First-principles data

PET-MAD-S 1.6+D3(BJ) (machine-learned potential) predicts that tetragonal Al2PAs (P-4m2) (-1% biaxial strain in the (110) plane) has a strain-induced change in total energy of 1.533 meV/atom and a mean biaxial stress (tension positive) of -1.180 GPa.
DFT (LDA) gives PbMg2S2Se (Cmc21) a theoretical minimum vertical band gap of 2.043 eV.
PET-OMAD-S (machine-learned potential) predicts that beta-Y2Si2O7 has a Voigt–Reuss–Hill shear modulus of 59.31 GPa, an E_VRH of 156.0 GPa, a Poisson's ratio (Voigt–Reuss–Hill average) of 0.315, a longitudinal sound speed in the polycrystalline material of 7.380 km/s, a polycrystalline shear wave velocity of 3.835 km/s and a Debye temperature from elastic constants of 544.1 K. In experiments on it, the shear modulus is 65 GPa, the Young's modulus is 188 GPa (beta (type C), ceramic, 300 K, nanoindentation) and the Poisson's ratio is 0.32.
SCAN+rVV10 predicts that orthorhombic Au4CuSi (Cmmm) has an average DOS within approximately ±0.2 eV of the Fermi level of 0.291 states/eV per atom.
DFT-HSE06 predicts that orthorhombic TaGa3 (Fmmm) has an average DOS within approximately ±0.4 eV of the Fermi level of 0.136 states/eV per atom and a highest phonon frequency at q = 0 for the cell used in the calculation of 244.3 cm⁻¹.
SOGGA11 predicts that monoclinic In2PSb (C2/m) (remark: without LO-TO splitting) has a highest optical phonon frequency at Γ of 202 cm⁻¹.
DFT-PBEsol predicts that Li2SnGeS4 (I-42m) has a hole conductivity effective mass (directional harmonic mean) of 1.166 m_e.
MACE-MPA-0 (machine-learned potential) predicts that tetragonal LiZnPO4 (I-4) has a lowest optical phonon frequency at Γ (imaginary shown as negative) of 166.4 cm⁻¹.